{"formula": "Sr2Ca4TeS5", "sg": "C2", "xc": "GGA-PBEsol", "heat of formation [eV/atom]": -2.08}
{"formula": "Hf2N2O", "sg": "I4/mmm", "xc": "r²SCAN", "heat of formation [eV/atom]": -2.54}
{"formula": "SbTe2Se3", "sg": "Pm", "xc": "GGA-PBEsol", "atomic volume [Å³ per atom]": 26.9}
{"formula": "spinel Ni2GeO4", "case": "at 12 GPa", "expt.": "Ni2GeO4 (spinel, Fd-3m) at ambient pressure: ordered moment = 2.2 μB (for Ni, neutron diffraction)", "xc": "r2SCAN+rVV10", "maximum site-projected spin moment [Bohr magnetons]": 1.664}
{"formula": "Nb3Ta2Mo4", "sg": "P-3m1", "xc": "SCAN", "remark": "doubtful", "average DOS within approximately ±0.2 eV of the Fermi level [states/eV per atom]": 0.650}
{"formula": "CuAuIn4", "sg": "P4/mmm", "xc": "r²SCAN", "heat of formation [eV/atom]": -0.19}
{"formula": "Sr2CuO3", "sg": "Immm", "case": "+2.4% biaxial strain in the (001) plane, other dimensions held", "expt.": "unstrained Sr2CuO3 (single-chain cuprate, Immm): band gap = 1.5 eV", "xc": "HSE", "computed band-gap energy [eV]": 0.00}
{"formula": "Sr3SiO5", "sg": "P-43m", "case": "on the lattice of Ba3SiO5", "xc": "HSE", "computed direct band gap [eV]": 4.107}
{"formula": "CdSnS2", "sg": "C2/m", "xc": "GGA-PBEsol", "atomic volume [Å³ per atom]": 21.7}
{"formula": "La6InSn3", "sg": "Pmm2", "xc": "vdW-DF-cx", "remark": "doubtful", "average DOS within approximately ±0.2 eV of the Fermi level [states/eV per atom]": 1.141}
{"formula": "NaAgO2", "sg": "C2/c", "xc": "HSEsol+SOC", "computed direct band gap [eV]": 3.419, "directional harmonic mean hole mass ⟨1/mh*⟩⁻¹ [mₑ]": 2.513}
{"formula": "Ba2AgAuO4", "sg": "C2/m", "case": "+1.12% shear strain between [100] and [001]", "xc": "GGA-PBEsol", "remark": "without LO-TO splitting", "highest Γ-point phonon frequency [cm-1]": 558}
{"formula": "Hf2TaNbGe2", "sg": "Immm", "case": "+3% shear strain between [001] and [010]", "xc": "PET-OMAD-S (machine-learned potential)", "remark": "without LO-TO splitting", "highest Γ-point phonon frequency [cm-1]": 262}
{"formula": "Ca4PI5", "sg": "C2/m", "xc": "GGA-PBEsol", "remark": "doubtful", "average electron effective mass [mₑ]": 0.58}
{"formula": "Ti3V3C4Si2", "sg": "P3m1", "xc": "HSE", "remark": "doubtful: it includes the strain energy of another functional's geometry", "heat of formation [eV/atom]": -0.80}
{"formula": "SrCaLa2Rh", "sg": "P4/mmm", "xc": "r2SCAN+SOC", "average DOS within approximately ±0.2 eV of the Fermi level [states/eV per atom]": 0.847}